DFT results

We ran r2SCAN+rVV10 on cubic K2CuRhBr6 (Fm-3m, cubic) and found that its cell volume per atom is 26.4 Å^3/atom.

We ran r2SCAN+rVV10 on orthorhombic Cs2AgPS4 (Fddd, orthorhombic) and found that its calculated band gap is 2.53 eV.

We ran GGA-PBE on rhombohedral NaUN2 (R-3m, rhombohedral) and found that its cell volume per atom is 15.3 Å^3/atom.

We ran GGA-PBE on vacancy-ordered double perovskite Rb2GeCl6 (Fm-3m) and found that its mass density is 2.82 g/cm³, its energy above the lowest-energy combination of other phases is 3 meV per atom and its E_coh is 2.96 eV/atom.

When orthorhombic Cs2LiPO4 (Cmc21, orthorhombic) is calculated with r²SCAN, the mass density is 4.30 g/cm³, the energy above the lowest-energy combination of other phases is -20 meV per atom and the E_coh is 4.66 eV/atom.

When hexagonal VIrAl (P63/mmc, hexagonal) is calculated with GGA-PBE, the calculated band gap is 0.00 eV.

When CeSF (P4/nmm) is calculated with GGA-PBE, the formation enthalpy is -2.92 eV/atom.

When wolframite-type MnMoO4 is calculated with r2SCAN+rVV10, the formation enthalpy is -2.20 eV/atom. When MnMoO4 (C2/m) is measured, the formation enthalpy is -2.06 eV/atom (298 K, thermochemical tables).

When tetragonal Cs2PdBr4Cl2 (I4/mmm, tetragonal) is calculated with HSE, the calculated band gap is 1.36 eV.

When monoclinic BaPS3 (P21/c, monoclinic) is calculated with r²SCAN, the bulk elastic modulus is 26 GPa.

When rhombohedral MgHfO3 (R-3, rhombohedral) is calculated with r2SCAN+rVV10, the magnetization M is 0.00 μB per atom.

We ran PBE with spin-orbit coupling in second variation on hexagonal Ta2Fe3Co (P63/mmc, hexagonal) and found that its magnetocrystalline anisotropy energy density K calculated with PBE is 2.17 MJ/m³, its MAE per magnetic atom (PBE) is 0.271 meV and its m_orb of the most magnetic atom (PBE) is 0.102 μ_B.

We ran r²SCAN on tetragonal Li3Mn2O4 (P-42c, tetragonal) and found that its cell volume per atom is 10.4 Å^3/atom.

We ran GGA-PBE on cubic LuPt (Pm-3m, cubic) and found that its cell volume per atom is 20.2 Å^3/atom.

We ran PBEsol+DMFT at 600 K with no U on the anions on tetragonal Mn3Pd2F10 (P42/mnm, tetragonal) (double counting: following, kelvin: 600) and found that its relative DMFT spectral weight of the magnetic ions at the poorer gap edge (taken as 0 for no gap or a gap set by a wide band) is 47 %.

We ran r2SCAN+U on monoclinic Pb2NiPoO6 (C2/m, monoclinic) and found that its maximum atomic magnetic moment μ_max is 1.66 μ_B, its saturation magnetization is 0.00 T and its energy of the lowest non-ferromagnetic order relative to the ferromagnetic state is -41 meV per magnetic atom.

When orthorhombic Na2Te2O7 (Imma, orthorhombic) is calculated with r²SCAN, the mass density is 5.01 g/cm³, the energy above the lowest-energy combination of other phases is -51 meV per atom and the E_coh is 3.80 eV/atom.

When triclinic Rb2MoTeF5 (P1, triclinic) is calculated with r2SCAN+U, the magnetization M is 0.00 μB per atom.

We ran r2SCAN+D4 on orthorhombic POBr3 (Pnma, orthorhombic) and found that its mass density is 3.39 g/cm³ and its energy above the lowest-energy combination of other phases is 1 meV per atom. In the lab, POBr3 (phase not stated) shows a density of 3.342 g/cm³ (194 K).

We ran HSE on AgBi2AuS4 (C2/c) and found that its calculated smallest valence-to-conduction band separation at the same k-point is 1.67 eV.

We ran r2SCANh on trigonal Ra2CdWO6 (P-3m1, trigonal) and found that its calculated band gap is 4.15 eV.

We ran r²SCAN on tetragonal Cs2K2Au2O (I4/mmm, tetragonal) and found that its formation enthalpy is -0.71 eV/atom.

When KNa2BN2 (I4/mmm) is calculated with r²SCAN, the calculated band gap is 2.46 eV.

When Lu2I3Cl3 (R3) is calculated with r2SCAN+rVV10, the formation enthalpy is -2.02 eV/atom.

We ran r²SCAN on hexagonal SrAg3Al2 (P6/mmm, hexagonal) and found that its cell volume per atom is 20.6 Å^3/atom.

We ran HSE on orthorhombic Lu4N2S3 (Pnnm, orthorhombic) and found that its magnetization M is 0.00 μB per atom.

When tetragonal RbCu4S3 (P4/mmm, tetragonal) is calculated with r²SCAN, the magnetization M is 0.00 μB per atom.

When Mn5Ge3N (P63/mcm) is calculated with r²SCAN, the maximum atomic magnetic moment μ_max is 3.27 μ_B, the saturation magnetization is 0.00 T, the Fermi-level spin polarization magnitude is 0.0 % and the energy of the lowest non-ferromagnetic order relative to the ferromagnetic state is -82 meV per magnetic atom.

When cubic LiCaPtSb (F-43m, cubic) is calculated with GGA-PBE, the cell volume per atom is 19.5 Å^3/atom.

When monoclinic Rb7K3Cl10 (Cm, monoclinic) is calculated with r2SCAN+rVV10, the cell volume per atom is 37.7 Å^3/atom.

We ran r²SCAN on monoclinic Gd2WO6 (P2/c, monoclinic) and found that its formation enthalpy is -3.22 eV/atom. In experiments on Gd2WO6 (C2/c), the formation enthalpy is -2824 kJ/mol.

We ran GGA-PBE on monoclinic Pb2SiO4 (P21, monoclinic) and found that its cell volume per atom is 20.5 Å^3/atom. In the lab, Pb2SiO4 (C2) shows a volume of 16.01 Å³/atom (diffraction).